DFT results

Formula, Symmetry, Functional, Result, lab value
Cu2CdSiS4, "Pc, monoclinic", r2SCAN+rVV10, atomic volume 18.9 Å3/atom, Cu2CdSiS4 (Pmn21): volume = 19.24 Å³/atom (diffraction)
In18RuMoReO36, P3, HSEsol, calculated VBM–CBM gap 2.67 eV, -
Cs10As2S3, "P4/mmm, tetragonal", HSE06+D3, magnetic moment per atom 0.00 μ_B/atom, -
tantalum diselenide, "Ama2, orthorhombic", r2SCAN+rVV10, enthalpy of formation -0.93 eV per atom, -